1. FeNbO4 in Cmmm: HSE06 calculated band gap 2.92 eV; vs experiment: FeNbO4 (alloy, Pbcn): band gap = 2.08 eV (photoelectrochemical spectral response)
2. ZrO₂ in P4₂/nmc: HSE06@PBE calculated band gap 6.09 eV; vs experiment: band gap = 5.8 eV (tetragonal)
3. CsAlBrF₂ in Imm2: r²SCAN calculated smallest direct gap 3.235 eV
4. AuSn2Sb2 in C222: PET-OMat-S (machine-learned potential) formation energy 0.02 eV per atom
5. MoReS2Se2 in P3m1: GGA-PBEsol (remark: doubtful: it includes the strain energy of another functional's geometry) formation energy -0.55 eV per atom
6. Na₃ClI₂ in P-3m1, +3% equibiaxial strain in (0001): GGA-PBE energy relative to the unstrained cell 4.311 meV/atom, mean in-plane stress, positive in tension 0.837 GPa
7. ordered Sr₀.₅Ca₀.₅CrF₅ in I4/mmm: r²SCAN magnetic moment 0.43 μB per atom
8. ordered W₀.₂₅Mo₀.₇₅Te₂ in Pmm2: rev-vdW-DF2 (remark: doubtful) electron effective mass 0.49 electron masses
9. CsBiMo2O8 in P-3m1, on the lattice of CsInMo2O8: GGA-PBEsol electron effective mass 1.23 electron masses
10. Ga₂Al₂N₃As in R3m: MACE-MPA-0 (machine-learned potential) shear modulus (Hill average) 54.49 GPa, Young's modulus (Hill average) 143.6 GPa, elastic constant C11 207.0 GPa, elastic constant C12 80.58 GPa, elastic constant C13 90.67 GPa, elastic constant C33 246.5 GPa
11. Ba₂Mn₃As₂O₂ in I-4m2, under uniaxial strain of -1% in the [110] direction: GGA-PBEsol (remark: doubtful) spin polarisation near the Fermi level -43.61 %
12. L12 Fe3Ga in Pm-3m, spins ferromagnetic: rSCAN magnetic moment 1.80 μB per atom
13. InS, free-standing 2D crystal, strained +1% along both in-plane axes: LDA electron effective mass 0.37 electron masses
14. GaB₃N₂P₂ in Imm2, +1.6% equibiaxial strain in (010): PBE0 calculated smallest direct gap 3.053 eV
15. Sr3Mn2O6 in R-3c: PBE+U formation energy -2.69 eV per atom
16. ScYAlInO₆ in R3: SevenNet-0 (machine-learned potential) shear modulus (Hill average) 60.70 GPa, Young's modulus (Hill average) 157.4 GPa, elastic constant C11 261.0 GPa, elastic constant C12 102.7 GPa, elastic constant C13 63.86 GPa, elastic constant C33 196.3 GPa
17. PbO, free-standing 2D crystal: GGA-PBEsol lattice constant a 4.717 Å, lattice constant b 5.539 Å, mean distance to the nearest neighbour 2.229 Å, height between the outermost atoms 2.713 Å, shortest distance from O to its first shell of neighbours 2.229 Å, longest distance from O to its first shell of neighbours 2.463 Å
18. ordered Zr₀.₅Ti₀.₅SSe in P3m1: PBE+D3(BJ)-ATM shear modulus (Hill average) 25.79 GPa, Young's modulus (Hill average) 62.47 GPa, elastic constant C11 116.3 GPa, elastic constant C12 23.54 GPa, elastic constant C13 11.33 GPa, elastic constant C33 41.65 GPa
19. TlInClBr in P4mm: GGA-PBE (remark: doubtful) electron effective mass 0.17 electron masses
20. yavapaiite-type BaMoP₂O₈, under uniaxial strain of -1% in the [001] direction: GGA-PBEsol lattice constant a 8.409 Å, lattice constant b 5.285 Å, lattice constant c 7.690 Å, density 4.122 g/cm³, mean distance to the nearest neighbour 1.678 Å, shortest distance from Ba to its first shell of neighbours 2.775 Å; vs experiment: BaMoP2O8 (C2/m): a = 8.178, b = 5.278, c = 7.802 Å (2 K, high-resolution neutron powder diffraction, on the paper's own axes)
21. AgCuCl₂ in P3m1, biaxially strained by +3.6% in the (0001) plane, cell otherwise fixed: GFN1-xTB (tight binding) (remark: without LO-TO splitting) highest zone-center phonon 237 cm⁻¹
22. ZrGeO₄ in I-4m2: GGA-PBEsol lowest optical phonon at the zone centre (negative if imaginary) 153.3 cm⁻¹, mean electronic relative permittivity 4.423, long-wavelength refractive index (mean over directions) 2.103, birefringence (extraordinary less ordinary index) 0.021
23. ScInSi2O7 in C2, at 12 GPa: HSE06 calculated band gap 5.81 eV
24. MnAg in Pm-3m, with the lattice vectors of CdAg: r²SCAN bulk modulus 53 GPa